Compound, Symmetry, Case, lab value, Method, Remark, Result
orthorhombic Al4Ga4P5As3, Pmm2, at 8 GPa, -, hybrid DFT (HSE06), -, theoretical Eg^dir 2.062 eV; optical transition energy (median) 5.508 eV
monoclinic Sc5RbTe8, C2/m, +2% uniaxial strain along [100], -, MACE-MPA-0+D3(BJ) (machine-learned potential), -, cell volume per atom 31 Å³ per atom
Cd3Hg3SSe5, P3m1, -, -, DFT (PBEsol), -, isotropic shear modulus μ (Hill approximation) 14.26 GPa; E_VRH 39.24 GPa; elastic constant C11 72.77 GPa; elastic constant C12 46.08 GPa; elastic constant C13 38.05 GPa; elastic constant C33 83.56 GPa
Ta3Ni4, I4/mmm, -, -, MACE-MPA-0 (machine-learned potential), -, isotropic shear modulus μ (Hill approximation) 72.52 GPa; E_VRH 190.5 GPa; elastic constant C11 214.9 GPa; elastic constant C12 148.3 GPa; elastic constant C13 128.7 GPa; elastic constant C33 304.0 GPa
orthorhombic Ca3GeO, Imma, -, "optical gap 0.8 eV (from a Tauc plot for a direct gap, at room temperature, by diffuse reflectance, on a pressed powder)", DFT (r2SCAN), -, theoretical band gap 0.4 eV
Sc4Ir3Pd, Cmmm, -, -, AM05, -, density of states within about 0.2 eV of the Fermi energy 0.368 states/eV per atom
triclinic FeGa3La4O12, P-1, -, -, rMS-RPBEl, doubtful: it includes the strain energy of another functional's geometry, E_f -2.5 eV/atom
Sb4SSe3Te2, R3m, -, -, r2SCAN0, -, theoretical Eg^dir 1.284 eV